Computed values

According to DFT (LDA), LaZnAl₂Si in I4mm has a D(E) averaged from about 0.2 eV below to about 0.2 eV above EF of 0.498 states/eV per atom.
According to DFT-r2SCAN, Ca8Rh in Fm-3m (remark: doubtful) has a D(E) averaged from about 0.2 eV below to about 0.2 eV above EF of 0.740 states/eV per atom.
At the DFT-r2SCAN level, Mn₂STe in I4̄2d (remark: not the ground state) shows a formation energy per atom of -0.79 eV atom⁻¹.
According to LAK, Pd₄Cu₂InGa in I4/mmm has a D(E) averaged from about 0.2 eV below to about 0.2 eV above EF of 0.218 states/eV per atom.
At the DFT-PBEsol level, MnCu₄ZnGaSn in P4/mmm (remark: without LO-TO splitting) shows a highest optical phonon frequency at Γ of 245 cm⁻¹.
According to PET-OMAD-S (machine-learned potential), Ag2PbSSe2 in Cmc21 has an incompressibility of 49 GPa.
At the DFT-HSE06 level, Ta₅TiGa₂C₂ in Amm2 shows a D(E) averaged from about 0.2 eV below to about 0.2 eV above EF of 0.341 states/eV per atom.
According to DFT-PBEsol, Zr4Pt7Ge6 in Im-3m (at 5 GPa) has a D(E) averaged from about 0.4 eV below to about 0.4 eV above EF of 0.719 states/eV per atom.
At the DFT-HSE06 level, BaCdBiH in P4/nmm (on the lattice of BaCdBiF) shows a computed minimum direct band gap of 0.733 eV.
According to HSE06+D3, CS₁₄ in R3̄m has an average volume per atom of 27.9 A^3/atom. As measured, it has a volume of 25.30 Å³/atom (diffraction).
At the DFT-HSE06 level, Hg3ZnSTe3 in R3m shows a computed bandgap energy of 0.49 eV.
At the DFT-r2SCAN level, Mg6Te5Se in C2/m (+3.6% shear strain between [001] and [010]) shows an effective mass of electrons of 0.25 m0.
According to OFR2, Ba₂CaTaO₆ in C2/m (remark: doubtful: it includes the strain energy of another functional's geometry) has a formation energy per atom of -2.92 eV atom⁻¹.
At the DFT (LDA) level, InB₄N₅ in Imm2 shows an average volume per atom of 7.1 A^3/atom.
According to LDA+U, CuTaVO₆ in P1̄ (P-1 order with 67% unlike pairs) (remark: not the ground state; doubtful: it includes the strain energy of another functional's geometry) has a total-energy difference E − E(ordered P1) of -6.409 meV per atom.
According to DFT-r2SCAN, Zn₂V₃MnO₈ in R3̄m has a D(E) averaged from about 0.4 eV below to about 0.4 eV above EF of 0.434 states/eV per atom, a spin polarisation in the vicinity of the Fermi level of 99.65 % and a largest atomic spin magnetic moment of 3.836 μ_B.
According to PBEsol+DMFT, ZrV₂WN₂ in I4̄m2 has a largest long-lived d-shell local moment in the paramagnetic state of 0.213 μ_B, a largest instantaneous d-shell magnetic moment of 1.850 μ_B and a quasi-particle mass in units of the bare band mass of 1.198.
According to DFT (LDA), Co₂Pt in Cmcm (spins parallel) has a largest atomic spin magnetic moment of 1.705 μ_B.
At the DFT-r2SCAN level, CuSn₂Te₃ in Immm (+1.2% uniaxial strain along [100]) shows a cell length a of 4.276 Å, a b of 6.158 Å, a cell length c of 12.68 Å, a D_calc of 6.803 g cm⁻³, a mean nearest-neighbor separation of 2.948 Å and a d_min(Sn–first shell) of 3.070 Å.
At the DFT-PBEsol level, MgZrTe₂ in P6₃/mmc shows an elastic stiffness coefficient c33 of 118.9 GPa, an elastic stiffness coefficient c44 of 50.66 GPa, an isotropic Poisson ratio (VRH) of 0.278, a speed of sound (longitudinal, polycrystalline) of 4.335 km s⁻¹, a shear sound speed (polycrystalline) of 2.402 km s⁻¹ and a θD from the mean sound velocity of 273.8 K.
According to HSE06+BSE, NaLi3O4 in P1 (Cm order) (remark: doubtful: the cells may differ in a second way, such as a distortion that only some of them made, so their differences needn't come from the stated change) has an electron–hole binding energy of the lowest direct excitonic state of 2.888 eV.
According to PET-OMat-S (machine-learned potential), Ru₂Hf₂C₃ in C2/m has an average volume per atom of 12.6 A^3/atom.
According to PET-MAD-S 1.6+D3(BJ) (machine-learned potential), Ca2Al2Te5 in P-3m1 has an elastic stiffness coefficient c44 of 12.32 GPa and an isotropic Poisson ratio (VRH) of 0.289.
According to DFT-PBEsol, InMnGaF₆ in P312 (remark: doubtful) has a mean nearest-neighbor separation of 2.029 Å.
According to DFT-r2SCAN, Ag₃HfF₇ in Cm has a d_min(Ag–first shell) of 2.282 Å and a longest Ag–neighbour distance in the first coordination sphere of 2.970 Å.
At the B3PW91 level, C4H9NO4Se in Pc shows a computed bandgap energy of 5.54 eV.
According to PET-OMAD-S (machine-learned potential), Ba2SrMoO6 in Fm-3m has an incompressibility of 111 GPa.
At the DFT-r2SCAN level, stannite-type CuMn2InSe4 in I-42m (+1% uniaxial strain along [110]) shows a total magnetic moment per atom of 0.00 Bohr magnetons per atom.
At the HSE06+D3 level, C₄H₃N₃ in Pc shows a cell length a of 5.684 Å, a cell length c of 10.15 Å, a D_calc of 1.420 g cm⁻³, a mean nearest-neighbor separation of 1.137 Å, a conventional unit-cell parameter β of 97.70 ° and a d_min(H–first shell) of 1.029 Å. In the lab, it shows a = 5.723, b = 3.696, c = 10.244 Å (158 K, on the paper's own axes).
According to DFT-PBEsol, In₅Ga₃As₈ in Pm has a formation energy per atom of -0.21 eV atom⁻¹.
At the DFT-r2SCAN level, pyrochlore Lu₂V₂O₇ (no spin) shows a cell length a of 9.908 Å, a D_calc of 7.701 g cm⁻³ and a mean nearest-neighbor separation of 1.980 Å. When Lu2V2O7 (Fd-3m) is measured, a = 9.94 Å (powder XRD).
At the DFT-r2SCAN level, In3NAs2 in P3m1 (at 1 GPa) shows a D(E) averaged from about 0.4 eV below to about 0.4 eV above EF of 0.104 states/eV per atom.